{"formula": "TiCoAgCu", "sg": "P4mm", "xc": "HSE", "remark": "doubtful: it includes the strain energy of another functional's geometry", "ΔE_f [eV atom⁻¹]": 0.16}
{"formula": "Al3Nb2Hf2", "sg": "P6/mmm, No. 191", "case": "cell parameters taken from Hf2Zr2Al3", "xc": "HISS", "DOS within ~0.2 eV of E_F [states/eV per atom]": 0.456}
{"formula": "ZnCu2Sr2O2Se2", "sg": "I4/mmm, No. 139", "xc": "r²SCAN+rVV10", "calculated lowest direct bandgap [eV]": 1.231, "measured": "band gap 2.16 eV (powder, diffuse reflectance)"}
{"formula": "FeAlO3", "sg": "Amm2, No. 38", "xc": "r²SCAN", "remark": "not the ground state; doubtful", "average volume per atom [Å³/atom]": 10.8, "measured": "FeAlO3 (Pna21): volume 9.85 Å³/atom (298 K, diffraction)"}
{"formula": "Sn2Rh", "sg": "I4/mcm, No. 140", "xc": "r²SCAN", "average volume per atom [Å³/atom]": 19.7, "measured": "volume 19.25 Å³/atom (diffraction)"}
{"formula": "2H-BaNiO3", "sg": "P63/mmc", "case": "-2% uniaxial strain along [0001]", "xc": "HISS+SOC", "calculated lowest direct bandgap [eV]": 3.951, "E_strain [meV atom⁻¹]": 5.082, "uniaxial stress (+ tensile, − compressive) [GPa]": -6.336}
{"formula": "Ga3PtTa2", "sg": "R-3m, No. 166", "xc": "r²SCAN", "remark": "without LO-TO splitting", "highest-frequency Γ mode without LO–TO splitting [1/cm]": 346}
{"formula": "K2NiF4-type SnBa2O4", "case": "+3% axial strain in the [100] direction", "xc": "evGW0@r²SCAN", "calculated lowest direct bandgap [eV]": 5.054}
{"formula": "chalcopyrite AgInSe2", "sg": "I-42d", "case": "-4.5% uniaxial strain along [110], other dimensions held", "xc": "HSE", "lowest optical phonon frequency at Γ (imaginary shown as negative) [1/cm]": 22.01}
{"formula": "Zn2Pt2IrNiTa2", "sg": "C222, No. 21", "case": "-0.8% (001) biaxial strain", "xc": "PBEsol+DMFT", "maximum PM-phase persistent d-shell moment [Bohr magnetons]": 0.242, "highest instantaneous on-site magnetic moment of the d electrons [Bohr magnetons]": 1.013, "quasiparticle mass enhancement 1/Z": 1.248}
{"formula": "Mn3V2Ti", "sg": "P4/mmm, No. 123", "case": "cell parameters taken from TiNb2Mn3", "xc": "optB88-vdW", "remark": "doubtful", "DOS within ~0.2 eV of E_F [states/eV per atom]": 0.488, "degree of spin polarisation around E_F [%]": -45.35, "maximum atom-resolved spin moment [Bohr magnetons]": 1.203}
{"formula": "GaPt5P", "sg": "P4/mmm, No. 123", "case": "cell parameters taken from Pt5SnP", "xc": "HSE", "remark": "without LO-TO splitting", "highest-frequency Γ mode without LO–TO splitting [1/cm]": 326}
{"formula": "AgNb8", "sg": "I4/mmm, No. 139", "case": "+0.5% (001) biaxial strain", "xc": "r²SCAN+SOC", "DOS within ~0.2 eV of E_F [states/eV per atom]": 0.940}
{"formula": "ordered Na0.5K0.5TlBr2", "sg": "Cmmm, No. 65", "xc": "GGA-PBEsol", "average volume per atom [Å³/atom]": 33.3}
{"formula": "Nb3Co2Cu", "sg": "P-3m1", "xc": "r²SCAN+rVV10", "average volume per atom [Å³/atom]": 14.1}
{"formula": "TiSrP2O8", "sg": "C2/m, No. 12", "xc": "SOGGA", "average high-frequency dielectric constant": 3.623, "polarization-averaged long-wavelength refractive index": 1.903}